DFT (PBE) run on Mn2AsPO8 (Amm2) finished: computed bandgap = 0.00 eV
HSE06+D3(BJ)-ATM run on ordered Mg0.75Zn0.25O(11-20) surface (No. 166), 6.0-Å-thick slab finished: computed bandgap = 2.90 eV
HSE06@PBE run on zircon-type ZrSiO4 finished: computed bandgap = 6.89 eV; vs experimental value: band gap = 7.1 eV (estimate from synchrotron-excited luminescence spectra)
DFT-LDA run on CoFe (No. 65) finished: computed bandgap = 0.00 eV; vs experimental value: CoFe (phase not stated): band gap = 0 eV (metallic, no gap)
DFT-LDA run on Sc2AlN3(001) surface (No. 71), 18.3-Å-thick slab finished: computed bandgap = 0.54 eV
HSE06 hybrid DFT run on ordered Sn0.25Si0.75O2 (No. 12) finished: computed bandgap = 5.32 eV
HSE06 hybrid DFT run on 1T-HfSe2 (P-3m1) finished: computed bandgap = 0.92 eV; vs experimental value: band gap = 1.13 eV (1T octahedral layered)
HSE06+D3(BJ) run on K10Au2As3P (No. 156) finished: computed bandgap = 1.11 eV
DFT (PBE) run on TaMoAs4 (No. 1) finished: computed bandgap = 0.00 eV
HSE06 hybrid DFT run on ordered InSe0.5S0.5 (No. 160), sheet, 2-layer stack finished: computed bandgap = 2.05 eV
HSE06+D3(BJ) run on theta-Al2O3 (C2/m), (100) surface, 11.6 Å film finished: computed bandgap = 5.98 eV; vs experimental value: bulk Al2O3 (θ, C2/m): band gap = 7.4 eV
DFT (PBEsol) run on AuTlI4 (No. 14) (remark: doubtful: the gap is so narrow that the bands may be crossed or inverted) finished: computed bandgap = 0.09 eV
revPBE run on BN (No. 216) finished: computed bandgap = 4.52 eV; vs experimental value: band gap = 6.1 eV (cubic, single crystal, indirect, absorption onset, reflectance and transmittance)
HSE03 run on Rb4IrCuC4 (No. 164) finished: computed bandgap = 1.09 eV
PBE+rVV10L run on TaNbO5 (No. 1) finished: computed bandgap = 2.73 eV
DFT (PBEsol) run on Li3Al2GaO6(010) surface (No. 12), 12.8-Å-thick slab finished: computed bandgap = 3.49 eV
r2SCAN meta-GGA run on ordered Mg0.5Hg0.5Te(11-20) surface (No. 160), 6.9-Å-thick slab finished: computed bandgap = 1.60 eV
r2SCAN meta-GGA run on Sc3InAlN5(010) surface (No. 8), 8.9-Å-thick slab finished: computed bandgap = 1.98 eV
DFT (PBE) run on BiSb (No. 13) finished: computed bandgap = 0.00 eV
HSE06 hybrid DFT run on MgSnN2 (No. 156) finished: computed bandgap = 0.60 eV; vs experimental value: MgSnN2 (alloy, Fm-3m): band gap = 2.3 eV
PBE0@PBE run on InGa5Se6, sheet finished: computed bandgap = 3.48 eV
DFT (PBEsol) run on In4N3Br3 (Cm) (remark: doubtful: the gap is so narrow that the bands may be crossed or inverted) finished: computed bandgap = 0.08 eV
HSE06@PBE run on 2H-WSSe (P63mc), sheet, 2 layers finished: computed bandgap = 1.51 eV; vs experimental value: WSSe (P3m1): optical gap = 1.89 eV (film, 1 layer, 4 K, reflectance contrast and photoluminescence)
DFT (PBEsol) run on C54 TiGe2(010) surface, 6.4-Å-thick slab finished: computed bandgap = 0.00 eV; vs experimental value: bulk TiGe2 (Fddd): band gap = 0 eV (metallic, no gap)
HSE06@PBE run on B3 BeS(110) surface, 20.7-Å-thick slab finished: computed bandgap = 3.85 eV; vs experimental value: bulk BeS (F-43m): band gap = 5.5 eV
GLLB-SC run on ordered ZnTe0.75S0.25 (No. 215) finished: computed bandgap = 1.90 eV
HSE06@PBE run on In5GaSe6 (Cm), sheet, 1 layer finished: computed bandgap = 2.26 eV
DFT (PBE) run on ordered CsCl0.5Br0.5(10-10) surface (No. 166), 5.9-Å-thick slab finished: computed bandgap = 3.91 eV
HSE06 hybrid DFT run on ordered Mg0.5Cd0.5Se(11-20) surface (No. 160), 4.3-Å-thick slab finished: computed bandgap = 3.38 eV
HSE06 hybrid DFT run on half-Heusler LiCdAs(110) surface, 6.7-Å-thick slab finished: computed bandgap = 1.19 eV
LDA (VWN) run on tetragonal TiH2(101) surface, 12.7-Å-thick slab finished: computed bandgap = 0.00 eV; vs experimental value: bulk TiH2 (Fm-3m): band gap = 0 eV (metallic, no gap)
HSE03 run on Ga3AsN2(010) surface (No. 36), 8.9-Å-thick slab finished: computed bandgap = 1.91 eV